r2SCAN with independent particles and HSE06's gap, at 589 nm run on rhombohedral InAlS2 (R3m) finished: birefringence at 589 nm, if that lies below the direct gap = 0.027, refractive index at 589 nm, if that lies below the direct gap = 2.67
perturbation theory (r2SCAN) run on monoclinic Pb7Bi4Se13 (C2/m) finished: electronic permittivity, as AMSET was given it = 16.1
r2SCAN run on rhombohedral RbPbNb3MoO12 (R3m), (10-14) surface finished: surface energy = 0.57 J/m²
r2SCAN run on monoclinic LiCu2O3 (C2/m) finished: bulk modulus = 121 GPa
r2SCAN+rVV10 run on Cs2BiSb (P212121) finished: density = 5.19 g/cm³, energy above competing phases = 9 meV/atom, cohesive energy = 2.30 eV/atom
r2SCAN run on orthorhombic LiAg2SbS4 (Pmn2_1) finished: formation energy = -0.45 eV per atom
r2SCAN+rVV10 run on trigonal copper antimony ditelluride (P3m1) finished: calculated band gap = 0.51 eV
r2SCAN+U run on zircon scandium vanadate finished: formation energy = -3.07 eV per atom
r2SCAN run on orthorhombic TaW (Cmmm), (010) surface finished: work function = 4.84 eV
AMSET (r2SCAN's bands fitted to HSE06's, with spin-orbit coupling) run on tetragonal GaSnSbO6 (P4_2nm), temperature: 300, bands: hse06, carriers: electrons, doping: 19 finished: Seebeck coefficient with 10¹⁹ electrons per cm³ at 300 K by AMSET = -113 μV/K, peak power factor with electrons at 300 K by AMSET = 3.6 μW/(cm K²), peak power factor with electrons at 300 K by AMSET along the best axis = 4.2 μW/(cm K²), ratio of the best axis's peak power factor with electrons at 300 K by AMSET to the worst axis's at that doping = 1.2, peak figure of merit with electrons at 300 K for an assumed lattice = 0.10
Boltzmann transport in two models of scattering (r2SCAN's bands fitted to HSE06's, with spin-orbit coupling) run on triclinic Pb6Bi4SnTe11Se2 (P-1), temperature: 600, bands: hse06, doping: 19 finished: two-signed Seebeck coefficient at 600 K = -164 μV/K
Boltzmann equation in r2SCAN+rVV10 run on tetragonal Hg2CdZnS4 (I-42m), temperature: 300 finished: mean lattice thermal conductivity at 300 K by the Boltzmann equation in r2SCAN = 1.06 W/(m K), lattice thermal conductivity in its worst direction at 300 K by the Boltzmann equation in r2SCAN = 0.68 W/(m K), ratio of the best direction's lattice thermal conductivity to the worst's at 300 K by the Boltzmann equation in r2SCAN = 1.85, mean width of the phonons, as a share of their frequency, in r2SCAN with dispersion forces at 300 K = 4.1 %, share of the lattice thermal conductivity that is tunnelling between modes at 300 K by the Boltzmann equation in r2SCAN = 12.87 %
r2SCAN run on GeNb9O9Cl20F (Cm) finished: density = 3.38 g/cm³, energy above competing phases = 24 meV/atom, cohesive energy = 4.86 eV/atom
r2SCAN run on CoNi2Cu (P4/mmm) finished: formation energy = 0.07 eV per atom
r2SCAN run on cubic ruthenium ditelluride (Pa-3), temperature: 300 finished: lattice thermal conductivity along c at 300 K by the Boltzmann equation in r2SCAN = 17.01 W/(m K), rise in the lattice thermal conductivity in r2SCAN at 300 K with one isotope of each element = 13.7 %
HSE06 run on Pb4HfSn3O12 (R3) finished: calculated band gap = 4.05 eV
r2SCANh run on In2O3 (Pbcn) finished: volume = 12.2 Å³ per atom [measured: In2O3 (R-3c): volume 12.61 Å³/atom (diffraction)]
TASK run on orthorhombic Sr3AgHClF3 (Imm2) finished: calculated excess of the least direct gap over the band gap in TASK = 0.45 eV
r2SCAN run on monoclinic Li2Ga3AlAs2Te4 (Cm) finished: electronic permittivity by r2SCAN = 8.53
r2SCAN run on hexagonal Cu3Sn2Sb (P6_3/mmc) finished: bulk modulus = 90 GPa
r2SCAN run on CsMg6Al5Te14 (P1) finished: volume = 34.4 Å³ per atom
r2SCAN+rVV10 run on Cs3NaCuSiAs3 (P-6) finished: density = 4.41 g/cm³, energy above competing phases = 84 meV/atom, cohesive energy = 2.87 eV/atom
r2SCAN, from the Fermi surface run on tetragonal AuHg2 (I4/mcm) finished: mean plasma frequency = 6.18 eV
r2SCAN run on orthorhombic NiTi2O5 (Cmcm) finished: net magnetic moment = 0.00 μB per atom